[TM] ZnSiAs2 (Pna21) (remark: doubtful: it includes the strain energy of another functional's geometry): ΔH_f = -0.13 eV atom⁻¹; vs experiment: ZnSiAs2 (I-42d): formation enthalpy -92.9 kJ/mol, or -0.241 eV/atom
[vdW-DF2] ZnSc₃N (Cmcm, No. 63) (remark: doubtful: it includes the strain energy of another functional's geometry): ΔH_f = -0.92 eV atom⁻¹
[DFT-r2SCAN] full-Heusler GaCo₂Zr: ΔH_f = -0.44 eV atom⁻¹
[DFT-HSE06] Al₂SrP₂ (P6₃/mmc, No. 194): ΔH_f = -0.82 eV atom⁻¹
[DFT-HSE06] AuSr₂SbO₆ (C2/m, No. 12): ΔH_f = -1.83 eV atom⁻¹
[DFT-PBEsol] AuCuNi₆ (P2/m, No. 10): ΔH_f = 0.09 eV atom⁻¹
[DFT-r2SCAN] SnGeSi₁₀ (P3m1, No. 156): ΔH_f = 0.07 eV atom⁻¹
[optB86b-vdW] TiHf₂O (Cc, No. 9) (remark: doubtful: it includes the strain energy of another functional's geometry): ΔH_f = -1.47 eV atom⁻¹
[DFT-HSE06] Sn₃In₂Pd₃ (R-3m, No. 166): ΔH_f = -0.26 eV atom⁻¹
[DFT-PBEsol] Ti₂FeSi₂ (P4/mbm, No. 127): ΔH_f = -0.76 eV atom⁻¹
[WC] Ag₃LaSb₂ (P-3m1, No. 164) (remark: doubtful: it includes the strain energy of another functional's geometry): ΔH_f = -0.42 eV atom⁻¹
[DFT (LDA)] AgCu2AsSe4 (P-42m): ΔH_f = 0.02 eV atom⁻¹
[mBEEF] PbSnZn2Te4 (R3m) (remark: doubtful: it includes the strain energy of another functional's geometry): ΔH_f = -0.21 eV atom⁻¹
[rVV10] ReWNb₂S₈ (Pmm2, No. 25): ΔH_f = -0.91 eV atom⁻¹
[DFT-r2SCAN] IrGe (P6₃/mmc, No. 194): ΔH_f = -0.27 eV atom⁻¹; vs experiment: IrGe (Pnma): formation enthalpy -66.21 kJ/mol (direct synthesis calorimetry)
[HSE06+D3(BJ)] C₁₀H₄N₄S₄ (P2₁/c, No. 14) (remark: doubtful: it includes the strain energy of another functional's geometry): ΔH_f = 0.11 eV atom⁻¹
[PET-OMAD-S (machine-learned potential)] AlAu₃ (I4/mmm, No. 139): ΔH_f = -0.25 eV atom⁻¹
[DFT-r2SCAN] YLaNa₂S₄ (P2/m, No. 10): ΔH_f = -2.15 eV atom⁻¹
[DFT-r2SCAN] InGa2BSb4 (P-4m2): ΔH_f = 0.05 eV atom⁻¹
[SevenNet-l3i5 (machine-learned potential)] Ga₅NiMoTi (Pmm2, No. 25): ΔH_f = -0.27 eV atom⁻¹
[DFT-HSE06] Ti8NiHg3 (P4/mmm) (remark: doubtful: it includes the strain energy of another functional's geometry): ΔH_f = -0.16 eV atom⁻¹
[DFT-r2SCAN] VMoZrN₃ (Imm2, No. 44) (remark: doubtful: it includes the strain energy of another functional's geometry): ΔH_f = -0.87 eV atom⁻¹
[DFT-r2SCAN] CaPd5AlGa (Cmcm): ΔH_f = -0.75 eV atom⁻¹
[MACE-MPA-0 (machine-learned potential)] Ta3TiW2C3 (P3m1): ΔH_f = -0.48 eV atom⁻¹
[DFT-PBEsol] Cu₂LuGeP (I4mm, No. 107): ΔH_f = -0.53 eV atom⁻¹
[HSE06+D3(BJ)] Mo₃S₄Te₂ (P3m1, No. 156) (remark: doubtful: it includes the strain energy of another functional's geometry): ΔH_f = -0.72 eV atom⁻¹
[DFT-PBEsol] Cs2AgBr7 (I4/mmm): ΔH_f = -1.00 eV atom⁻¹
[rSCAN] HfSi (hafnium monosilicide) (P6₃/mmc, No. 194) (remark: doubtful: it includes the strain energy of another functional's geometry): ΔH_f = -0.22 eV atom⁻¹; vs experiment: HfSi (Pnma): formation enthalpy -142 kJ/mol (298 K)
[SevenNet-0 (machine-learned potential)] InWTiC (P6₃mc, No. 186): ΔH_f = -0.42 eV atom⁻¹
[rMS-RPBEl] Ta₂LaGe₂ (I4/mmm, No. 139): ΔH_f = -0.55 eV atom⁻¹
[DFT-r2SCAN] RaAs₂O₆ (P-31m, No. 162): ΔH_f = -1.92 eV atom⁻¹
[DFT (LDA)] LiMnO₄ (lithium permanganate) (Cmcm, No. 63) (remark: doubtful: it includes the strain energy of another functional's geometry): ΔH_f = -1.72 eV atom⁻¹